Calculated properties

crystal, symmetry, case, theory, remark, result, expt.
orthorhombic Co2BeO3, Imm2, -, MACE-MPA-0 (machine-learned potential), not the ground state, lowest zone-center optical phonon frequency (negative if imaginary) 101.9 cm-1, -
cubic barium titanate, Pm-3m, "biaxial ε_∥ = +1.5%, (110) plane", DFT-PBE, -, calculated density 5.846 g/cm3; average nearest-neighbor distance ⟨d_NN⟩ 2.181 Å; shortest O–neighbor distance in the first coordination shell 2.016 Å; first-shell O bond distance (max.) 2.039 Å; lattice strain Δd/d_0 of the (110) planes -0.822 %, "unstrained BaTiO3 (cubic perovskite, Pm-3m): density = 6 g/cm³"
orthorhombic strontium hafnate, Pnma, -, PBE0@PBE, -, computed band-gap energy 6.79 eV, "SrHfO3 (Pnma): band gap = 6.1 eV (film, spectroscopic ellipsometry)"
rhombohedral B5P3As2, R3m, -, DFT-r2SCAN, -, hole effective mass m_h* harmonically averaged over directions 0.263 m_e, -
trigonal ordered ZnS0.5Se0.5, P3m1, -, DFT-PBEsol, -, lowest zone-center optical phonon frequency (negative if imaginary) 42.29 cm-1, -
orthorhombic Ga6Co2Sr3, Immm, -, DFT-PBE, -, magnetic moment per atom 0.00 Bohr magnetons per atom, -
orthorhombic ordered AuCl0.5I0.5, Amm2, -, revPBE, doubtful: it includes the strain energy of another functional's geometry, E_form 0.20 eV per atom, -
stibnite-type bismuth sulfide, -, "biaxial ε_∥ = -1.2%, (001) plane", PET-OMat-S+D3(BJ) (machine-learned potential), -, strain energy 1.998 meV per atom; average in-plane stress (σ_xx + σ_yy)/2 (tensile > 0) -1.109 GPa, -
LaAlO3, Imma, +2.25% shear strain between [100] and [010], HSE06@PBE, -, computed E_g (direct) 5.889 eV, "unstrained LaAlO3 (R-3c): band gap = 5.6 eV (single crystal, optical measurement)"
hexagonal ordered Ge0.5Si0.5O2, P-6m2, -, DFT-PBEsol, -, volume per atom 18.9 Å^3/atom, -
rhombohedral ordered Ge0.5Si1.5C3, R3m, -, DFT-r2SCAN, -, density of states within about 0.2 eV of the Fermi energy 0.157 states/eV per atom, -
Cu2InGaSe4, I-4, +2% biaxial strain in the (001) plane, PET-MAD-S 1.6 (machine-learned potential), -, strain energy 3.506 meV per atom; average in-plane stress (σ_xx + σ_yy)/2 (tensile > 0) 1.195 GPa, -